formula & space group & lab value & theory & average volume per atom [Å³/atom] \\
\hline
dolomite-type SrB2SnO6 & R-3 & volume 11.82 Å³/atom (diffraction) & LAK & 12 \\
InNbO$_{4}$ & P$\bar{4}$m2 & InNbO4 (P2/c): volume 11.96 Å³/atom (diffraction) & DFT-PBEsol & 11 \\
B3N2As & P3m1 & - & DFT-PBEsol & 8 \\
WMoN & P2/m & - & DFT-PBE & 12 \\